Simulation summary

SCAN+rVV10 run on ordered MgGe0.5Si0.5P2 (I-4, no. 82) finished: harmonic mean of the directional hole effective masses = 0.363 m₀
PET-OMat-S (machine-learned potential) run on Ru3Ir2Co7 (P3m1) finished: elastic modulus C44 = 100.0 GPa, VRH Poisson's ratio = 0.263, longitudinal sound speed in the polycrystalline material = 5.480 km s⁻¹, S-wave velocity of the polycrystalline material = 3.110 km s⁻¹, Debye temperature derived from elastic moduli = 444.8 K
r²SCAN run on SrTiO3 (I4/m, no. 87) finished: crystal density = 4.311 g/cm³, average nearest-neighbor distance ⟨dNN⟩ = 1.943 Å, unit-cell edge length a = 12.30 Å, unit-cell edge length c = 3.739 Å, average Sr-site bond length (5 nearest neighbors) = 2.500 Å [measured: SrTiO3 (perovskite, Pm-3m): density 5.12 g/cm³ (from unit-cell volume)]
r²SCAN run on ordered Cd0.25Zn0.75S0.5Te0.5 (R3m, no. 160) finished: unit-cell edge length a = 4.130 Å, unit-cell edge length c = 41.13 Å, crystal density = 5.147 g/cm³, average nearest-neighbor distance ⟨dNN⟩ = 2.465 Å
PBEsol run on Sc2MnNi (P4/mmm) (remark: without LO-TO splitting) finished: highest-frequency Γ mode without LO–TO splitting = 232 cm-1
WC run on ordered GaTe0.5S0.5 (P4/mmm, no. 123) finished: average volume per atom = 21.8 Å³/atom
TM run on ordered In0.5Ga0.5BP2 (P1, no. 1) (remark: doubtful: it includes the strain energy of another functional's geometry) finished: enthalpy of formation = -0.01 eV/atom
N12 run on Cd3SbBr3 (Pm-3m, no. 221), -3.6% (111) biaxial strain finished: density of states N(E) averaged over approximately EF ± 0.2 eV = 0.162 states/eV per atom, E_strain = 13.80 meV atom⁻¹, avg. in-plane stress (+ = tension) = -2.087 GPa
HSEsol run on NbRhAl5 (P4/mmm, no. 123) finished: density of states N(E) averaged over approximately EF ± 0.2 eV = 0.326 states/eV per atom
PBEsol run on gamma-La finished: average volume per atom = 34.7 Å³/atom [measured: La (Fm-3m): volume 37.13 Å³/atom (diffraction)]
PBEsol run on ordered TaPdAl0.5In0.5 (P-4m2, no. 115) finished: elastic modulus C33 = 235.8 GPa, elastic modulus C44 = 78.09 GPa, VRH Poisson's ratio = 0.316, longitudinal sound speed in the polycrystalline material = 4.888 km s⁻¹, S-wave velocity of the polycrystalline material = 2.537 km s⁻¹, Debye temperature derived from elastic moduli = 318.8 K
HSE06 run on ordered Zr0.5Ti1.5Ni2InSb (C2, no. 5) finished: theoretical energy gap = 0.58 eV
PBEsol run on DyRuNi (Imma, no. 74), -2.4% (100) biaxial strain (remark: doubtful: the cells may be in different spin or electronic states, so their differences needn't come from the stated change) finished: density of states N(E) averaged over approximately EF ± 0.2 eV = 2.753 states/eV per atom, electron spin polarization in an energy window around EF = -71.89 %, maximum atom-resolved spin moment = 4.717 μB, E_strain = 15.53 meV atom⁻¹
CAM-B3LYP run on C10H10Br4N2Zn (P21/c), on the lattice of C10H10Cl4N2Zn finished: theoretical minimum direct energy gap = 5.719 eV
HSE06+D3 run on C12H10Cl2ZnN2O4 (P-1, no. 2), uniaxial ε_[100] = +3%, ε⊥ = 0 finished: theoretical minimum direct energy gap = 4.004 eV, E_strain = 0.565 meV atom⁻¹, axial stress under uniaxial loading (tensile positive) = 0.886 GPa
MACE-MPA-0 (machine-learned potential) run on TaCuAl (Imma, no. 74) finished: GH = 101.7 GPa, E_VRH = 258.8 GPa, VRH Poisson's ratio = 0.273, longitudinal sound speed in the polycrystalline material = 5.592 km s⁻¹, S-wave velocity of the polycrystalline material = 3.126 km s⁻¹, Debye temperature derived from elastic moduli = 425.4 K
r²SCAN run on Sc4AsO4 (I4/m) finished: theoretical energy gap = 0.00 eV
r²SCAN run on Sc3Pt2Ga (Immm, no. 71), +1% (010) biaxial strain finished: unit-cell edge length a = 3.588 Å, unit-cell parameter b = 4.275 Å, unit-cell edge length c = 14.82 Å, crystal density = 8.687 g/cm³, average nearest-neighbor distance ⟨dNN⟩ = 2.739 Å, shortest Ga–neighbor distance in the first coordination shell = 2.791 Å
RS-DDH run on C6H6BrN (P2_1/m, no. 11), at 6 GPa finished: theoretical energy gap = 5.41 eV
GAM run on MgGeIn2Sb2O8 (Cm, no. 8), constrained to the MgGeAl2In2O8 lattice finished: harmonic mean of the directional hole effective masses = 1.435 m₀
PBEsol run on Mg4SSe2Te (C222), C222 order finished: theoretical energy gap = 2.18 eV
PBEsol run on Mn2Ge (P6_3/mmc, no. 194), +1.5% (0001) biaxial strain finished: E_strain = 6.876 meV atom⁻¹, avg. in-plane stress (+ = tension) = 6.150 GPa
LDA run on TiTaIrRu5 (Pmm2, no. 25) finished: density of states N(E) averaged over approximately EF ± 0.2 eV = 1.162 states/eV per atom
PBEsol+DMFT run on TiCoPtAl (F-43m, no. 216) finished: largest long-lived d-shell local moment in the paramagnetic state = 1.155 μB, highest instantaneous on-site magnetic moment of the d electrons = 1.621 μB